First-principles data

crystal, space group, case, functional, remark, result, expt.
VMn₂Ga, Fm3̄m, -, r2SCAN, doubtful, lattice parameter a 6.051 angstrom; volumetric mass density 6.910 g/cm³; average nearest-neighbor distance ⟨dNN⟩ 2.620 angstrom; mean interatomic distance between manganese and its 8 nearest neighbouring atoms 2.620 angstrom, a = 6.095 Å (diffraction)
CdGaSbSe, R3m, "S_Sb defect, 1 out of 13", r2SCAN, -, lattice parameter a 4.318 angstrom; c-axis lattice parameter 21.31 angstrom; average distance from the dopant site to its 4 nearest neighbors 2.555 angstrom; change in average atomic volume -0.565 %, -
ordered Ge₀.₂Si₀.₈C, C2, -, r2SCAN, -, lattice parameter a 9.935 angstrom; b 4.465 angstrom; c-axis lattice parameter 7.026 angstrom, -
Sc₆BSe₅, C2/m, "Br_Se defect (site 3 of 3), 1 out of 15", r2SCAN, -, lattice parameter a 6.609 angstrom; b 11.49 angstrom; c-axis lattice parameter 6.619 angstrom; average distance from the dopant site to its 6 nearest neighbors 2.908 angstrom; change in average atomic volume 0.620 %, -
ScFeGe, I4/mmm, "Si_Ge defect, 1 out of 10", PBEsol, -, lattice parameter a 3.871 angstrom; c-axis lattice parameter 12.48 angstrom; average distance from the dopant site to its 4 nearest neighbors 2.343 angstrom; change in average atomic volume -0.285 %, -
Fe₂CoSn₃, Cmmm, "Ga_Co defect, 1 out of 6", r2SCAN, -, lattice parameter a 5.318 angstrom; b 9.195 angstrom; c-axis lattice parameter 4.533 angstrom; average distance from the dopant site to its 10 nearest neighbors 2.740 angstrom; change in average atomic volume 1.212 %, -
V₄Cr₃, Cm, -, r2SCAN, -, lattice parameter a 9.247 angstrom; b 2.895 angstrom; c-axis lattice parameter 6.509 angstrom; volumetric mass density 6.923 g/cm³; average nearest-neighbor distance ⟨dNN⟩ 2.478 angstrom; angle between the a and c axes of the conventional cell 97.98 deg, -
CaGa₃Al, I4mm, -, r2SCAN, -, lattice parameter a 4.341 angstrom; c-axis lattice parameter 10.71 angstrom, -
GdP₅, P2₁/m, "La_Gd defect, 1 out of 6", PBEsol, -, lattice parameter a 4.797 angstrom; b 9.456 angstrom; c-axis lattice parameter 5.370 angstrom; average distance from the dopant site to its 8 nearest neighbors 3.037 angstrom; change in average atomic volume 0.017 %, -
NbRu₂Cu, P4/mmm, "Fe_Ru defect, 1 out of 16", r2SCAN, "doubtful: the cells may be in different spin or electronic states, so their differences needn't come from the stated change", lattice parameter a 3.943 angstrom; c-axis lattice parameter 3.602 angstrom; average distance from the dopant site to its 12 nearest neighbors 2.707 angstrom; change in average atomic volume 0.058 %, -
ScTi₂Co₃, P4/mmm, -, r2SCAN, -, lattice parameter a 3.024 angstrom; c-axis lattice parameter 9.220 angstrom, -
CaAcOsO₆, P312, -, r2SCAN, -, lattice parameter a 5.555 angstrom; c-axis lattice parameter 5.149 angstrom, -
Ba₂HfO₄, I4/mmm, -, HSE06, doubtful: two programs disagree under PBEsol, lattice parameter a 4.149 angstrom, -
SrCa₄Mg, -, "(110) slab, thickness: approx. 8 Å, indexing: ordered cell", PBEsol, -, lattice parameter a 5.673 angstrom; b 14.57 angstrom; average nearest-neighbor distance ⟨dNN⟩ 3.576 angstrom; thickness t measured between outermost atomic centres 5.987 angstrom, -
Na₂ZnCl₂Br₂, Cmmm, -, HSE06, -, lattice parameter a 7.951 angstrom; b 11.80 angstrom; c-axis lattice parameter 3.848 angstrom; volumetric mass density 3.147 g/cm³; average nearest-neighbor distance ⟨dNN⟩ 2.633 angstrom; mean interatomic distance between zinc and its 6 nearest neighbouring atoms 2.601 angstrom, -
BaPd₂Al₅, Immm, -, r2SCAN, -, lattice parameter a 4.207 angstrom; b 7.347 angstrom; c-axis lattice parameter 10.27 angstrom; volumetric mass density 5.074 g/cm³; average nearest-neighbor distance ⟨dNN⟩ 2.604 angstrom; shortest nearest-neighbor distance 2.382 angstrom, -
Ga₃AlP₂Sb₂, Cm, -, r2SCAN, -, lattice parameter a 7.113 angstrom; b 4.108 angstrom; c-axis lattice parameter 13.68 angstrom; volumetric mass density 4.571 g/cm³; average nearest-neighbor distance ⟨dNN⟩ 2.443 angstrom; mean interatomic distance between aluminum and its 4 nearest neighbouring atoms 2.531 angstrom, -
Sc₂Pt₄Zn₃, C2/m, -, r2SCAN, -, lattice parameter a 8.593 angstrom; b 4.100 angstrom; c-axis lattice parameter 8.280 angstrom; volumetric mass density 12.62 g/cm³; average nearest-neighbor distance ⟨dNN⟩ 2.666 angstrom; angle between the a and c axes of the conventional cell 105.9 deg, -
CoNi8, I4/mmm, "Al substituting for Ni (next to 1 Co and 11 Ni), 1 in 24", PBEsol, -, lattice parameter a 7.364 angstrom; c-axis lattice parameter 3.469 angstrom; average distance from the dopant site to its 12 nearest neighbors 2.467 angstrom; change in average atomic volume 0.714 %, -
TaMo₃S₄Te₄, Pm, "I_Te defect (site 3 of 4), 1 out of 8", r2SCAN+rVV10, -, lattice parameter a 5.831 angstrom; b 3.401 angstrom; c-axis lattice parameter 13.60 angstrom; average distance from the dopant site to its 3 nearest neighbors 2.783 angstrom; change in average atomic volume 0.260 %, -
H₂NiSeO₅, C2/c, -, r2SCAN, -, lattice parameter a 6.896 angstrom; b 8.023 angstrom; c-axis lattice parameter 7.503 angstrom, -
Co3NiGe8, C2, -, r2SCAN, -, lattice parameter a 5.627 angstrom; b 10.78 angstrom; c-axis lattice parameter 5.627 angstrom; volumetric mass density 7.943 g/cm³; average nearest-neighbor distance ⟨dNN⟩ 2.444 angstrom; angle between the a and c axes of the conventional cell 90.06 deg, -
Ru7Co3, P-6m2, -, r2SCAN, -, lattice parameter a 2.671 angstrom; c-axis lattice parameter 20.74 angstrom, -
ScCu₄In, F4̄3m, "Ni_Cu defect, 1 out of 16", r2SCAN, -, lattice parameter a 7.005 angstrom; average distance from the dopant site to its 6 nearest neighbors 2.478 angstrom; change in average atomic volume -0.407 %, -